Simulation summary

| formula | space group | system | theory | cell volume per atom [Å^3/atom] | observed |
|---|---|---|---|---|---|
| HgB2C8N8 | P-3m1 | - | PET-MAD-S 1.6+D3(BJ) (machine-learned potential) | 16.8 | - |
| beta-AgBiSe2 | - | - | hybrid DFT (HSE06) | 24.9 | volume 24.77 Å³/atom (diffraction) |
| Hf1 Ir1 Pd1 | Cmcm | - | DFT (PBEsol) | 16.6 | - |
| Rb3 Ta1 Te4 | I-43m | - | PET-OMat-S (machine-learned potential) | 45.1 | - |
| LaNiGa5 | P4/mmm | - | DFT (r2SCAN) | 18.7 | - |
| Ba2 Co1 Mg4 Pt1 | Amm2 | Amm2 order with 44% unlike pairs | DFT (r2SCAN) | 27.4 | - |
| Cu2 Ni1 Pd9 | P4/mmm | - | PET-OMat-S (machine-learned potential) | 14.4 | - |
| Hf2TiNi4Ge4 | Immm | +1.6% uniaxial strain along [010] | MACE-MPA-0 (machine-learned potential) | 14.8 | - |
| CuHg2GaTe4 | I-42m | - | DFT (PBEsol) | 30.5 | - |
| Fe5 Mn2 Zn1 | I4/mmm | - | MACE-MPA-0 (machine-learned potential) | 11.6 | - |
| Cu1 Hf1 Sn1 | P63/mmc | - | DFT (r2SCAN) | 18.1 | - |
| Rh1 V1 | P4/mmm | - | DFT (r2SCAN) | 13.4 | volume 13.58 Å³/atom (diffraction) |
| Hf2 S2 Se4 V1 | P-3m1 | +0.8% uniaxial strain along [0001] | r2SCAN+rVV10 | 22.9 | - |
| Ti5TeS3 | Cm | - | DFT (r2SCAN) | 17.5 | - |
| As2 Bi6 In3 Sb1 | C2/m | - | PET-MAD-S 1.6 (machine-learned potential) | 29.8 | - |
| Mo3Rh2Ni | P-6m2 | - | DFT (PBEsol) | 13.9 | - |